Calculated properties

La4Ru2In [P1]; r2SCAN meta-GGA; volume per atom 29.2 A^3/atom
Ag2 Cl9 Rb3 U1 [C2/m]; r2SCAN+U; volume per atom 30.5 A^3/atom
Nb6MoIn [Pm-3]; r2SCAN meta-GGA; volume per atom 18.1 A^3/atom
Nd2(C2O4)(HPO3)2·4H2O [P-1]; r2SCAN meta-GGA; volume per atom 11.1 A^3/atom [experimental value: volume = 11.29 Å³/atom (296 K, diffraction)]
C5H11F4N2P [P-1]; r2SCAN+rVV10; volume per atom 8.2 A^3/atom [experimental value: volume = 8.93 Å³/atom (173 K, diffraction)]
Mn8 Nb3 W1 [P3m1]; r2SCAN meta-GGA; volume per atom 14.4 A^3/atom
K2LiRhH6 [P-3m1]; r2SCAN meta-GGA; volume per atom 13.8 A^3/atom
Na1 O4 Pd1 Pt1 [Imma]; r2SCAN meta-GGA; volume per atom 12.8 A^3/atom
Li4 Te8 U1 Y3 [R-3m]; r2SCAN+rVV10; volume per atom 28.8 A^3/atom
Mn1 Ti4 V1 [C2/m]; r2SCAN meta-GGA; volume per atom 16.1 A^3/atom
hafnium(IV) oxide [C2/m]; r2SCAN meta-GGA; volume per atom 14.5 A^3/atom [experimental value: HfO2 (P21/c): volume = 11.53 Å³/atom (diffraction)]
Ba2 Cu2 Np1 S5 [C2/m]; r2SCAN meta-GGA; volume per atom 23.4 A^3/atom
Bi3 La1 Rh1 [Pbcm]; r2SCAN+rVV10; volume per atom 27.1 A^3/atom
Al1 O2 Pt1 [R-3m]; r2SCAN meta-GGA; volume per atom 10.4 A^3/atom
Co5 Ge4 Y2 [Fmmm]; r2SCAN meta-GGA; volume per atom 15.7 A^3/atom
C3H3KN10O2 [P-1]; r2SCAN+rVV10; volume per atom 11.0 A^3/atom